Computed values

PBEsol run on P13C2 [R-3m] finished: minimum optical phonon frequency ω_min at the Γ point (imaginary modes negative) = -151.8 1/cm
r2SCAN run on AgZn2GaS2Se2 [Cm] finished: calculated electronic band gap = 0.8 eV
PBEsol run on SbGaNAs [Pmm2] finished: enthalpy of formation = 0.2 eV atom⁻¹
r2SCAN run on ZrCo6P4 [P-6m2], +1.2% biaxial strain in the (10-10) plane finished: volume = 11 A^3/atom
MACE-MPA-0 (machine-learned potential) run on Cu-Au-In compound CuAuIn3 [P2/m] finished: volume = 22 A^3/atom
PBEsol run on Al-Nb-Mo compound AlNb2Mo [Immm] finished: S-wave velocity of the polycrystalline material = 2.875 km s⁻¹, Debye temperature (elastic) = 377.7 K
PBEsol run on thorium tin sulfide (ThSnS3) [P21/m] finished: volume = 24 A^3/atom
r2SCAN run on La3Li3Bi4 [I-43d] finished: calculated electronic band gap = 0.5 eV
MACE-MPA-0 (machine-learned potential) run on rubidium scandium gallium fluoride (RbScGaF7) [Amm2], -2.4% uniaxial strain along [001] finished: ΔE vs. the undeformed cell = 2.164 meV atom⁻¹, tension-positive uniaxial stress = -2.083 GPa
BEEF-vdW run on CdSiSbAs [I212121] finished: enthalpy of formation = 0.0 eV atom⁻¹
PBEsol run on cadmium lead telluride (CdPb7Te8) [R3m] (remark: doubtful: the gap is so narrow that the bands may be inverted) finished: me* = 0.47 m_e
GFN1-xTB (tight binding) run on Ga5NP2As2 [R3m] finished: volume = 21 A^3/atom
MS2 run on rock-salt InP, -1.5% biaxial strain in the (001) plane finished: electronic density of states near the Fermi level (within about 0.2 eV) = 0.493 states/eV per atom, Fermi-surface average of vF = 7.026 10⁵ m/s
rev-vdW-DF2 run on CaSbTe3 [R-3] finished: orientationally averaged effective hole mass (harmonic average) = 0.290 m_e
r2SCAN run on niobium vanadium cobalt silicide (Nb3VCo2Si4) [C2] finished: volume = 14 A^3/atom
HSE06 run on Rh3Cd2In [P4/mmm] finished: calculated electronic band gap = 0.0 eV
r2SCAN run on ruthenium iron phosphide (RuFeP2) [P21/m] finished: electronic density of states near the Fermi level (within about 0.2 eV) = 0.310 states/eV per atom, spin polarization around the Fermi energy = -17.67 %, largest local spin magnetic moment μ_spin = 0.590 μB
MACE-MPA-0 (machine-learned potential) run on Y5NiSe4 [I4/m] finished: minimum optical phonon frequency ω_min at the Γ point (imaginary modes negative) = 71.51 1/cm
PBEsol run on iron cobalt aluminum silicide (Fe2Co2Al3Si) [P4/mmm], P4/mmm order with 25% unlike pairs (remark: doubtful) finished: net magnetic moment μ = 0.0 μB/atom
PBEsol run on PtNi [R-3m], spins alternating (10-11) planes finished: D_calc = 16.31 g/cm3, mean nearest-neighbour (NN) spacing = 2.590 angstrom
r2SCAN run on Ba2MnTeO6 [I4/mmm] (remark: not the ground state) finished: volume = 14 A^3/atom [measured: Ba2MnTeO6 (Fm-3m): volume 13.84 Å³/atom (100 K, diffraction)]
rVV10 run on C6H10N2O4 [Ibam], at 2 GPa finished: me* = 3.40 m_e
HSE06 run on tantalum oxide (TaO2) [P21/c] finished: calculated min. direct gap = 1.364 eV [measured: TaO2 (P42/mnm): band gap 0.3 eV (film, spectroscopic ellipsometry)]
PBEsol run on SnMo2Se2Te4 [P3m1] finished: electronic density of states near the Fermi level (within about 0.2 eV) = 0.237 states/eV per atom
LDA run on Y2C3N6 [C2/m], +2.4% biaxial strain in the (001) plane finished: calculated min. direct gap = 2.526 eV
r2SCAN run on Ba-Ca-Li-Bi compound BaCaLi2Bi4 [Imma] finished: D_calc = 6.968 g/cm3, mean nearest-neighbour (NN) spacing = 3.032 angstrom, lattice constant a = 6.561 angstrom, cell length b = 6.728 angstrom, c-axis length = 22.18 angstrom, ⟨d⟩ from the Li site to its 8 NNs = 3.078 angstrom
rev-vdW-DF2 run on SnGeSTe [Pm], -1.5% uniaxial strain along [010] finished: volume = 26 A^3/atom
HSE06 run on palladium nickel germanide (Pd5NiGe4) [Pm] finished: volume = 15 A^3/atom
PBEsol run on mercury molybdenum oxide (HgMoO4) [P2/c] finished: orientationally averaged effective hole mass (harmonic average) = 0.977 m_e
HSE06 run on scandium rhodium antimonide (ScRh5Sb) [P4/mmm] finished: volume = 16 A^3/atom
PBEsol run on Pd-Ag compound Pd3Ag2 [P4/mmm] finished: calculated electronic band gap = 0.0 eV
HSE06 run on B20 PtAl [P213], -2.4% uniaxial strain along [001], other dimensions held finished: electronic density of states near the Fermi level (within about 0.2 eV) = 0.144 states/eV per atom, ΔE vs. the undeformed cell = 8.759 meV atom⁻¹, tension-positive uniaxial stress = -8.537 GPa